Formula & Space group & System & Functional & Remark & Result & experiment \\
\hline
TiMoC & P3m1 & -2.4% biaxial strain in the (10-10) plane & PBE & - & average volume per atom 12.3 Å³/atom & - \\
chalcopyrite CuBS2 & - & +2.4% biaxial strain in the (001) plane, other dimensions held & LDA & - & directional harmonic mean hole mass ⟨1/m_h*⟩⁻¹ 0.623 m_e & - \\
Rh & Fm-3m & - & PBEsol & - & average volume per atom 13.6 Å³/atom & volume 13.75 Å³/atom (diffraction) \\
rhombohedral HfLi8O6 & R-3 & at 12 GPa & PBEsol & - & a 5.264 angstrom; lattice constant c 14.90 angstrom; theoretical density 4.597 g/cm^3; average nearest-neighbor distance 1.859 angstrom; d_min(Li–first shell) 1.803 angstrom; d_max from Li to its first coordination shell 2.517 angstrom & - \\
trigonal Ni2OS & P3m1 & - & PBEsol & - & formation energy from the elements -0.46 eV/atom & - \\
tetragonal Al6P5As & P-4m2 & - & GFN1-xTB (tight binding) & - & average volume per atom 21.5 Å³/atom & - \\
monoclinic VWTaTiC2 & Pm & +1.5% uniaxial strain along [100] & r2SCAN & - & average volume per atom 12.6 Å³/atom & - \\
B2 RhTi & Pm-3m & - & LDA & doubtful: the cell is unstable against strain in DFT & second-order elastic constant C11 169.8 GPa; second-order elastic constant C12 248.4 GPa; second-order elastic constant C44 63.72 GPa & - \\
tetragonal Bi3Eu & P4/mmm & - & r2SCAN & - & maximum zone-centre vibrational frequency of the computational cell 94.74 1/cm; maximum local spin moment 6.888 μ_B & - \\
MoSSe & - & two-dimensional (2D) nanosheet, +1% biaxial strain in its plane & HSE06@PBE & doubtful & ionization energy 5.39 eV & - \\
monoclinic CrInBr3 & P21/c & - & LDA & - & computed electronic band gap 0.00 eV & - \\
cubic Se (elemental selenium) & Pm-3m & - & r2SCAN & doubtful: it includes the strain energy of another functional's geometry & energy per atom referenced to the P3221 structure 246.3 meV atom⁻¹ & - \\